DFT results

Ba2AuCuAl6 (R-3m)
functional: DFT-PBEsol
D(E) averaged from about 0.2 eV below to about 0.2 eV above EF: 0.363 states/eV per atom
modulus of rigidity (Hill average): 30.38 GPa
VRH-averaged elastic modulus E: 78.16 GPa
elastic constant C11: 119.4 GPa
elastic constant C12: 41.54 GPa
elastic constant C13: 31.57 GPa

MgPb4S5 (Immm)
functional: PET-MAD-S 1.6 (machine-learned potential)
E_form: -0.9 eV/atom

Pt2Ta (Immm)
functional: DFT-r2SCAN
lowest zone-centre optic mode frequency (negative when imaginary): 107.3 cm-1

AlMo5 (Cmmm)
functional: optB88-vdW
D(E) averaged from about 0.2 eV below to about 0.2 eV above EF: 0.665 states/eV per atom

Zn3CaSeTe3 (R3m), pressure: 2 GPa
functional: DFT-PBEsol
remark: without LO-TO splitting
ω_max(Γ): 245 cm-1

AlGa2P3 (P3m1), (0001) plane strained biaxially by +2%
functional: DFT-r2SCAN
E(ε) − E(0): 9.803 meV atom⁻¹
average in-plane stress (tensile positive): 3.853 GPa

InAu2Y3 (P4/mmm), (100) in-plane biaxial strain of +2%, no out-of-plane cell relaxation
functional: DFT-r2SCAN
remark: without LO-TO splitting
ω_max(Γ): 157 cm-1

CuAu3 (Pm-3m), (110) in-plane biaxial strain of +2%, no out-of-plane cell relaxation
functional: DFT-r2SCAN
average nearest-neighbour interatomic distance: 2.836 Å
minimum distance from Au to its nearest neighbors: 2.836 Å
first-shell Au bond distance (max.): 2.893 Å

Hf3S2Se3Te (P3m1), (0001) plane strained biaxially by -2.4%
functional: r2SCAN+D3(BJ)
length of lattice vector a: 3.650 Å
unit-cell edge length c: 18.86 Å
crystal density: 7.360 g/cm^3
average nearest-neighbour interatomic distance: 2.617 Å
minimum distance from S to its nearest neighbors: 2.532 Å
first-shell S bond distance (max.): 2.536 Å

In2NP (P3m1), (0001) plane strained biaxially by +0.75%
functional: DFT-HSE06
atomic volume: 20 Å3/atom

NdHI2 (P6_3/mmc)
functional: r2SCANh
largest local magnetic moment (spin contribution): 2.939 μ_B

NiMn2Co (P4/mmm)
functional: RPA@PBEsol
remark: not the ground state; doubtful: it includes the strain energy of another functional's geometry
E_form: 0.1 eV/atom

VMgI4 (R-3m)
functional: PET-OMat-S+D3(BJ) (machine-learned potential)
lowest zone-centre optic mode frequency (negative when imaginary): 14.71 cm-1

D022-Mn3Ga (I4/mmm)
functional: DFT-r2SCAN
atomic volume: 13 Å3/atom

MgYAuGa (F-43m)
functional: WC
E_form: -0.7 eV/atom

Sb2AsS2 (C2/m)
functional: MS0
remark: doubtful: it includes the strain energy of another functional's geometry
E_form: -0.1 eV/atom

zircon-type lanthanum orthovanadate
functional: DFT-r2SCAN
crystal density: 4.621 g/cm^3
average nearest-neighbour interatomic distance: 1.838 Å
length of lattice vector a: 7.467 Å
unit-cell edge length c: 6.543 Å
⟨dNN⟩ (La site, 8-fold coordination): 2.513 Å
lab value: a = 7.458, c = 6.542 Å (X-ray diffraction)

ordered WS0.5Te1.5 (P-3m1)
functional: optPBE-vdW
E_form: -0.2 eV/atom

GaIn2Y2N5 (R-3m)
functional: DFT-HSE06
lowest zone-centre optic mode frequency (negative when imaginary): 57.58 cm-1

HfZrGeN (P-6m2), on the lattice of HfZrSnN
functional: r2SCAN-L
D(E) averaged from about 0.2 eV below to about 0.2 eV above EF: 0.412 states/eV per atom

Ga5NP4 (Imm2)
functional: GFN1-xTB (tight binding)
lowest zone-centre optic mode frequency (negative when imaginary): 72.65 cm-1

Mg4S5O3 (R3)
functional: DFT-r2SCAN
E_form: -1.4 eV/atom

MgSe2 (I4/mcm)
functional: DFT-HSE06
computed minimum direct band gap: 1.008 eV

MgSn5S4Te2 (P3m1), using the Cd5MgS4Te2 cell parameters
functional: DFT-r2SCAN
lowest zone-centre optic mode frequency (negative when imaginary): -29.87 cm-1